First-principles data

ClFeO (space group Pmmn, No. 59) | DFT (r2SCAN) | isotropic shear modulus 19.5 GPa | E_iso 49.0 GPa | aggregate Poisson's ratio 0.253 | C12 51.9 GPa | C13 7.7 GPa | C33 18.5 GPa
CaF2 (space group Fm-3m) | HSEsol | isotropic shear modulus 45.2 GPa | E_iso 116 GPa | aggregate Poisson's ratio 0.287 | C11 175 GPa | C12 49.2 GPa | C13 49.2 GPa; vs lab value: shear modulus = 41.8 GPa (fluorite, isotropic polycrystalline average), Young's modulus = 96 GPa, Poisson's ratio = 0.29 (fluorite, isotropic polycrystal average), C11 = 164.2 GPa (single crystal, 298 K), C12 = 44.8 GPa (fluorite, single crystal, 298 K)
calcite-type CMgO₃ | SCAN | isotropic shear modulus 74.1 GPa | E_iso 185 GPa | aggregate Poisson's ratio 0.248 | C11 278 GPa | C12 78.6 GPa | C13 64.8 GPa; vs lab value: shear modulus = 69.9 GPa (Brillouin scattering), Young's modulus = 169.7 GPa (magnesite), Poisson's ratio = 0.251 (calcite type, 298 K, Hill average from measured single-crystal stiffnesses, ultrasonic pulse), C11 = 259 GPa (ultrasonic), C12 = 75.6 GPa (magnesite), C13 = 58.8 GPa (magnesite)
F₃MgNa (space group Pnma, No. 62) | optB86b-vdW | isotropic shear modulus 43.6 GPa | E_iso 109 GPa | aggregate Poisson's ratio 0.248 | C11 138 GPa | C12 41.0 GPa | C13 50.2 GPa; vs lab value: shear modulus = 46.7 GPa (orthorhombic perovskite, single crystal, 298 K, isotropic average)
TmPO4 (space group I41/amd) | PBE0 | isotropic shear modulus 73.8 GPa | E_iso 191 GPa | aggregate Poisson's ratio 0.296 | C11 289 GPa | C12 31.6 GPa | C13 104 GPa; vs lab value: Young's modulus = 162 GPa (polycrystal, 98% dense), Poisson's ratio = 0.303 (polycrystal, 98% dense)
ClNa | BLYP | isotropic shear modulus 13.4 GPa | E_iso 33.4 GPa | aggregate Poisson's ratio 0.246 | C11 41.4 GPa | C12 12.2 GPa | C13 12.2 GPa; vs lab value: shear modulus = 14.7 GPa, Young's modulus = 42 GPa (single crystal, whisker, along its axis), Poisson's ratio = 0.26 (single crystal, 300 K, isotropic average of handbook single-crystal elastic constants), C11 = 49 GPa (rock salt), C12 = 12.4 GPa (rock-salt, single crystal, 298 K)
B₆Ba (space group Pm3̄m, No. 221) | HSEsol | isotropic shear modulus 143 GPa | E_iso 328 GPa | aggregate Poisson's ratio 0.150 | C11 416 GPa | C12 26.0 GPa | C13 26.0 GPa; vs lab value: Young's modulus = 385 GPa (298 K)
cubic SrTiO3 (space group Pm-3m) | revPBE | isotropic shear modulus 104 GPa | E_iso 256 GPa | aggregate Poisson's ratio 0.234 | C11 292 GPa | C12 93.9 GPa | C13 93.9 GPa; vs lab value: shear modulus = 116.8 GPa, Young's modulus = 285 GPa, Poisson's ratio = 0.23, C11 = 315.6 GPa (single crystal, 300 K), C12 = 103 GPa (cubic perovskite)